Zn_{In} in ordered In0.4Ga0.6As0.8Sb0.2 (space group F222, #22) (1 of 6 replaced) was studied in r²SCAN, where its a-axis length equals 5.837 angstrom, its b equals 5.839 angstrom, its lattice parameter c equals 30.10 angstrom, its average distance from the dopant site to its 4 nearest neighbors equals 2.531 angstrom and its relative change in volume per atom equals -1.927 %.
Within GGA-PBEsol, Al_{Sn} (site 1 of 3) in Ag1 Ba2 In3 Sn4 (space group C222, #21) (1 of 12 replaced) is found to have an a-axis length of 7.134 angstrom, a b of 7.114 angstrom, a lattice parameter c of 11.39 angstrom, an average distance from the dopant site to its 4 nearest neighbors of 2.794 angstrom and a relative change in volume per atom of -1.432 %.
Within r²SCAN, Ba_{K} in Cs1 K1 Mg1 Pb1 (space group Ama2, #40) (1 of 8 replaced) is found to have an a-axis length of 6.695 angstrom, a b of 9.146 angstrom, a lattice parameter c of 11.66 angstrom, an average distance from the dopant site to its 15 nearest neighbors of 4.305 angstrom and a relative change in volume per atom of -0.831 %.
Mo1 Ni6 Sc1 (space group Pmm2, #25) was studied in r²SCAN, where its a-axis length equals 4.139 angstrom, its b equals 5.101 angstrom and its lattice parameter c equals 4.533 angstrom.
Mn substituting for Mo in TiMoCoAl (space group F-43m) (1 in 8) was studied in r²SCAN, where its a-axis length equals 6.122 angstrom, its average distance from the dopant site to its 8 nearest neighbors equals 2.638 angstrom and its relative change in volume per atom equals -0.696 %.
Within GGA-PBEsol, Cr4 Ir1 Mo1 (space group F-43m, #216) is found to have an a-axis length of 6.657 angstrom.
Ga_{Al} (site 1 of 3) in Al9 Ca1 Sr4 (space group R-3m, #166) (dopant: Ga, 3.7%) was studied in r²SCAN, where its a-axis length equals 5.803 angstrom, its lattice parameter c equals 35.66 angstrom, its average distance from the dopant site to its 6 nearest neighbors equals 2.924 angstrom and its relative change in volume per atom equals -0.327 %.
Within r²SCAN, RbAuZnS2 (space group Cmme) is found to have an a-axis length of 6.074 angstrom, a b of 13.11 angstrom and a lattice parameter c of 6.339 angstrom.
Within r²SCAN, Al_{Ge} (9-fold site) in Ge4 Ni4 Pd3 (space group Imm2, #44) (1 of 12 replaced) is found to have an a-axis length of 3.840 angstrom, a b of 10.69 angstrom, a lattice parameter c of 7.171 angstrom, an average distance from the dopant site to its 9 nearest neighbors of 2.535 angstrom and a relative change in volume per atom of -0.346 %.
Within r²SCAN, Sr_{Cs} in ordered Cs0.5Rb1.5KAs (space group P3m1, #156) (1 of 4 replaced) is found to have an a-axis length of 5.919 angstrom, a lattice parameter c of 10.94 angstrom, an average distance from the dopant site to its 11 nearest neighbors of 3.726 angstrom and a relative change in volume per atom of -0.614 %.
C2 Hf3 N3 Zr2 (space group C2/m, #12) was studied in r²SCAN, where its a-axis length equals 5.638 angstrom, its b equals 3.252 angstrom and its lattice parameter c equals 13.39 angstrom.
Mo2 P3 (space group P-6m2, #187) was studied in r²SCAN, where its a-axis length equals 3.313 angstrom and its lattice parameter c equals 8.196 angstrom.
Within r²SCAN, K substituting for Sr (next to 1 Au and 2 Pd) in Sr8Pd5Au (space group I-4) (1 in 16) is found to have an a-axis length of 9.435 angstrom, a lattice parameter c of 9.390 angstrom, an average distance from the dopant site to its 3 nearest neighbors of 3.203 angstrom and a relative change in volume per atom of 0.081 %.
Within r²SCAN, Ge_{Bi} in Bi1 Cs2 La1 Se4 (space group P2/m, #10) (1 of 4 replaced) is found to have an a-axis length of 7.590 angstrom, a b of 4.386 angstrom, a lattice parameter c of 8.754 angstrom, an average distance from the dopant site to its 6 nearest neighbors of 2.810 angstrom and a relative change in volume per atom of -1.507 %.
Ag2HgI4 (space group I-42m) was studied in HSE, where its a-axis length equals 6.605 angstrom, its lattice parameter c equals 12.82 angstrom, its ρ_calc equals 5.487 g/cm³, its avg. NN distance rNN equals 2.840 angstrom and its shortest interatomic distance equals 2.831 angstrom. Measurements on Ag2HgI4 (I-4) find a density of 6.02 g/cm³.
Within r²SCAN, Sn_{In} (site 2 of 2) in In4 Pd5 Pt4 (space group P-1, #2) (1 of 8 replaced) is found to have an a-axis length of 4.116 angstrom, a b of 7.500 angstrom, a lattice parameter c of 7.503 angstrom, an average distance from the dopant site to its 12 nearest neighbors of 2.873 angstrom and a relative change in volume per atom of 0.213 %.
Within r²SCAN, Pb_{Ti} (site 2 of 2) in ordered Hf0.25Zr0.25Ti0.5N (space group P4mm, #99) (1 of 8 replaced) is found to have an a-axis length of 3.173 angstrom, a lattice parameter c of 8.948 angstrom, an average distance from the dopant site to its 6 nearest neighbors of 2.411 angstrom and a relative change in volume per atom of 4.225 %.
Au2 Ba1 Sn1 (space group R-3m, #166) was studied in r²SCAN, where its a-axis length equals 4.785 angstrom, its lattice parameter c equals 16.91 angstrom, its ρ_calc equals 9.656 g/cm³, its avg. NN distance rNN equals 3.008 angstrom and its shortest interatomic distance equals 2.850 angstrom.
Cr substituting for V in A15 V3Si (space group Pm-3n) (8.33% Cr) was studied in r²SCAN, where its a-axis length equals 4.659 angstrom and its relative change in volume per atom equals -1.184 %.
Fe1 Ga5 Ta1 (space group P4/mmm, #123) was studied in r²SCAN, where its a-axis length equals 4.032 angstrom, its lattice parameter c equals 6.521 angstrom, its ρ_calc equals 9.170 g/cm³, its avg. NN distance rNN equals 2.515 angstrom and its average distance between Ta and its 12 nearest neighbours equals 2.829 angstrom.
As substituting for N (next to 1 Al and 3 In) in InAlN2 (space group R3m) (1 in 16) was studied in r²SCAN, where its a-axis length equals 3.346 angstrom, its lattice parameter c equals 33.55 angstrom, its average distance from the dopant site to its 4 nearest neighbors equals 2.343 angstrom and its relative change in volume per atom equals 4.790 %.
O_{N} in Ba4 F1 N2 (space group R-3m, #166) (1 of 8 replaced) was studied in r²SCAN, where its a-axis length equals 3.981 angstrom, its lattice parameter c equals 42.70 angstrom, its average distance from the dopant site to its 6 nearest neighbors equals 2.757 angstrom and its relative change in volume per atom equals -1.196 %.
Pd substituting for Ir (next to 12 Ir) in CrIr7 (space group Fm-3m) (1 in 28) was studied in GGA-PBEsol, where its a-axis length equals 7.614 angstrom, its average distance from the dopant site to its 12 nearest neighbors equals 2.713 angstrom and its relative change in volume per atom equals 0.046 %.
KCrC4H4O10 (space group C2/m, #12) was studied in HSE, where its a-axis length equals 6.773 angstrom, its b equals 7.165 angstrom and its lattice parameter c equals 10.08 angstrom.
HfVS2Se2 (space group Cm) was studied in r2SCAN+D3(BJ), where its a-axis length equals 13.44 angstrom, its b equals 3.522 angstrom, its lattice parameter c equals 6.101 angstrom, its ρ_calc equals 5.824 g/cm³, its avg. NN distance rNN equals 2.467 angstrom and its lattice parameter β (conventional cell) equals 116.9 deg.
Fe_{Mn} in C2 Mg1 Mn1 O6 (space group R-3, #148) (1 of 4 replaced) was studied in r²SCAN, where its a-axis length equals 4.694 angstrom, its lattice parameter c equals 15.20 angstrom, its average distance from the dopant site to its 6 nearest neighbors equals 2.158 angstrom and its relative change in volume per atom equals -0.723 %.
Nb2Al3 (space group Fdd2) was studied in r²SCAN, where its a-axis length equals 9.188 angstrom, its b equals 13.24 angstrom and its lattice parameter c equals 5.331 angstrom.
Within r²SCAN, SrPo (space group Fm-3m) is found to have an a-axis length of 6.857 angstrom. Experimentally, it has a = 6.796 Å.
Within r²SCAN, Nb4N5 (space group I4/m) is found to have an a-axis length of 6.883 angstrom, a lattice parameter c of 4.277 angstrom, a ρ_calc of 7.240 g/cm³, an avg. NN distance rNN of 2.109 angstrom and an average distance between Nb and its 6 nearest neighbours of 2.162 angstrom. As measured, it has a = 6.853, c = 4.27 Å (powder).
Within r2SCAN+rVV10, Mo2STe3 (space group P-6m2) is found to have an a-axis length of 3.444 angstrom and a lattice parameter c of 27.49 angstrom.
Within r²SCAN, As1 Bi2 In2 Sr2 (space group C2/m, #12) is found to have an a-axis length of 12.99 angstrom, a b of 4.324 angstrom and a lattice parameter c of 8.598 angstrom.
Within r²SCAN, ordered Hf3.5Ti0.5ZnGeC2 (space group P3m1, #156) (pair in the middle configuration) is found to have an a-axis length of 6.512 angstrom, a lattice parameter c of 13.73 angstrom and a shortest Ti···Ti pair distance d_min of 4.366 angstrom.